First-principles data

CaMg2Sb2 [P-3m1] by G₀W₀@r2SCAN -> smallest direct energy gap from single-shot GW with r²SCAN orbitals and eigenvalues 2.51 eV, offset of the smallest direct gap above the band gap in G0W0 starting from r2SCAN 0.64 eV
wurtzite ZnTe [P63mc] by G₀W₀@r2SCAN -> smallest direct energy gap from single-shot GW with r²SCAN orbitals and eigenvalues 2.55 eV, offset of the smallest direct gap above the band gap in G0W0 starting from r2SCAN 0.00 eV [observed: ZnTe (P63mc): band gap = 2.3 eV (nanostructure, micro-photoluminescence of single nanowires at room temperature)]
Li3SbS4 [Pmn21] by G₀W₀@r2SCAN -> smallest direct energy gap from single-shot GW with r²SCAN orbitals and eigenvalues 4.26 eV, offset of the smallest direct gap above the band gap in G0W0 starting from r2SCAN 0.03 eV
LiTaOF4 [Pnma] by G₀W₀@r2SCAN -> smallest direct energy gap from single-shot GW with r²SCAN orbitals and eigenvalues 7.24 eV, offset of the smallest direct gap above the band gap in G0W0 starting from r2SCAN 0.00 eV
BaPtH4 [C2/c], start: r²SCAN by G₀W₀@r2SCAN -> smallest direct energy gap from single-shot GW with r²SCAN orbitals and eigenvalues 4.53 eV, offset of the smallest direct gap above the band gap in G0W0 starting from r2SCAN 0.14 eV
MgPH [C2] by G₀W₀@r2SCAN -> smallest direct energy gap from single-shot GW with r²SCAN orbitals and eigenvalues 3.87 eV, offset of the smallest direct gap above the band gap in G0W0 starting from r2SCAN 0.39 eV
zinc-blende GaP by G₀W₀@r2SCAN -> smallest direct energy gap from single-shot GW with r²SCAN orbitals and eigenvalues 2.89 eV, offset of the smallest direct gap above the band gap in G0W0 starting from r2SCAN 0.47 eV [observed: smallest direct gap = 2.78 eV (zincblende, 300 K)]
TaO(PO4) [Cc] by G₀W₀@r2SCAN -> smallest direct energy gap from single-shot GW with r²SCAN orbitals and eigenvalues 6.13 eV, offset of the smallest direct gap above the band gap in G0W0 starting from r2SCAN 0.02 eV
defect chalcopyrite CdGa2Se4 [I-4] by G₀W₀@r2SCAN -> smallest direct energy gap from single-shot GW with r²SCAN orbitals and eigenvalues 2.79 eV, offset of the smallest direct gap above the band gap in G0W0 starting from r2SCAN 0.00 eV [observed: smallest direct gap = 2.32 eV (thiogallate, 300 K, allowed transition, optical)]
thiogallate-type CdAl2S4 by G₀W₀@r2SCAN -> smallest direct energy gap from single-shot GW with r²SCAN orbitals and eigenvalues 4.65 eV, offset of the smallest direct gap above the band gap in G0W0 starting from r2SCAN 0.04 eV [observed: band gap = 3.82 eV (single crystal, 295 K, transmittance and reflectance)]
Cd2TeI2 [I-4m2], start: r²SCAN by G₀W₀@r2SCAN -> smallest direct energy gap from single-shot GW with r²SCAN orbitals and eigenvalues 2.96 eV, offset of the smallest direct gap above the band gap in G0W0 starting from r2SCAN 0.00 eV
K2NaH3 [P-3m1], start: r²SCAN by G₀W₀@r2SCAN -> smallest direct energy gap from single-shot GW with r²SCAN orbitals and eigenvalues 6.30 eV, offset of the smallest direct gap above the band gap in G0W0 starting from r2SCAN 0.13 eV
Ta2H7SiAs3O18 [Pc] by G₀W₀@r2SCAN -> smallest direct energy gap from single-shot GW with r²SCAN orbitals and eigenvalues 6.57 eV, offset of the smallest direct gap above the band gap in G0W0 starting from r2SCAN 0.00 eV
cubic PbF2, start: r²SCAN by G₀W₀@r2SCAN -> smallest direct energy gap from single-shot GW with r²SCAN orbitals and eigenvalues 7.27 eV, offset of the smallest direct gap above the band gap in G0W0 starting from r2SCAN 0.16 eV [observed: band gap = 5.0 eV (CaF2 type, approximate)]
Ho3TaO7 [C2221] by G₀W₀@r2SCAN (remark: 4f levels left out) -> smallest direct energy gap from single-shot GW with r²SCAN orbitals and eigenvalues 5.96 eV, offset of the smallest direct gap above the band gap in G0W0 starting from r2SCAN 0.21 eV
KAgPo [P4/nmm], start: r²SCAN by G₀W₀@r2SCAN -> smallest direct energy gap from single-shot GW with r²SCAN orbitals and eigenvalues 0.98 eV, offset of the smallest direct gap above the band gap in G0W0 starting from r2SCAN 0.00 eV
Ba2SiAs4 [I-42d] by G₀W₀@r2SCAN -> smallest direct energy gap from single-shot GW with r²SCAN orbitals and eigenvalues 1.45 eV, offset of the smallest direct gap above the band gap in G0W0 starting from r2SCAN 0.06 eV
CsNaAc2O4 [P63/mmc] by G₀W₀@r2SCAN -> smallest direct energy gap from single-shot GW with r²SCAN orbitals and eigenvalues 5.16 eV, offset of the smallest direct gap above the band gap in G0W0 starting from r2SCAN 0.06 eV
SrGa2O4 [P21], start: r²SCAN by G₀W₀@r2SCAN -> smallest direct energy gap from single-shot GW with r²SCAN orbitals and eigenvalues 5.74 eV, offset of the smallest direct gap above the band gap in G0W0 starting from r2SCAN 0.00 eV
SbPSe3 [R3m], start: r²SCAN by G₀W₀@r2SCAN -> smallest direct energy gap from single-shot GW with r²SCAN orbitals and eigenvalues 0.71 eV, offset of the smallest direct gap above the band gap in G0W0 starting from r2SCAN 0.00 eV
Ca6ZrO8 [Fm-3m], start: r²SCAN by G₀W₀@r2SCAN -> smallest direct energy gap from single-shot GW with r²SCAN orbitals and eigenvalues 6.76 eV, offset of the smallest direct gap above the band gap in G0W0 starting from r2SCAN 0.00 eV
ordered In0.25Ga0.75Se [R3m], start: r²SCAN by G₀W₀@r2SCAN -> smallest direct energy gap from single-shot GW with r²SCAN orbitals and eigenvalues 1.92 eV, offset of the smallest direct gap above the band gap in G0W0 starting from r2SCAN 0.00 eV
Ca3GeS4 [R3m], start: r²SCAN by G₀W₀@r2SCAN -> smallest direct energy gap from single-shot GW with r²SCAN orbitals and eigenvalues 2.03 eV, offset of the smallest direct gap above the band gap in G0W0 starting from r2SCAN 0.00 eV
CsInO2 [I-42d] by G₀W₀@r2SCAN -> smallest direct energy gap from single-shot GW with r²SCAN orbitals and eigenvalues 3.91 eV, offset of the smallest direct gap above the band gap in G0W0 starting from r2SCAN 0.00 eV
AcOBr [P4/nmm] by G₀W₀@r2SCAN -> smallest direct energy gap from single-shot GW with r²SCAN orbitals and eigenvalues 6.28 eV, offset of the smallest direct gap above the band gap in G0W0 starting from r2SCAN 0.00 eV
Li3AsSe4 [I-42m] by G₀W₀@r2SCAN -> smallest direct energy gap from single-shot GW with r²SCAN orbitals and eigenvalues 3.08 eV, offset of the smallest direct gap above the band gap in G0W0 starting from r2SCAN 0.00 eV
LiCl3 [C2/m], start: r²SCAN by G₀W₀@r2SCAN -> smallest direct energy gap from single-shot GW with r²SCAN orbitals and eigenvalues 4.66 eV, offset of the smallest direct gap above the band gap in G0W0 starting from r2SCAN 0.11 eV
Hg2WO4 [C2/c], start: r²SCAN by G₀W₀@r2SCAN -> smallest direct energy gap from single-shot GW with r²SCAN orbitals and eigenvalues 3.87 eV, offset of the smallest direct gap above the band gap in G0W0 starting from r2SCAN 0.58 eV
Ba2LaNbO6 [C2/m] by G₀W₀@r2SCAN -> smallest direct energy gap from single-shot GW with r²SCAN orbitals and eigenvalues 4.98 eV, offset of the smallest direct gap above the band gap in G0W0 starting from r2SCAN 0.11 eV
CsNaSe [P4/nmm], start: r²SCAN by G₀W₀@r2SCAN -> smallest direct energy gap from single-shot GW with r²SCAN orbitals and eigenvalues 4.16 eV, offset of the smallest direct gap above the band gap in G0W0 starting from r2SCAN 0.13 eV
LiSrAs [Pnma] by G₀W₀@r2SCAN -> smallest direct energy gap from single-shot GW with r²SCAN orbitals and eigenvalues 2.15 eV, offset of the smallest direct gap above the band gap in G0W0 starting from r2SCAN 0.00 eV
CaRh2O4 [Pmmn] by G₀W₀@r2SCAN -> smallest direct energy gap from single-shot GW with r²SCAN orbitals and eigenvalues 2.75 eV, offset of the smallest direct gap above the band gap in G0W0 starting from r2SCAN 0.06 eV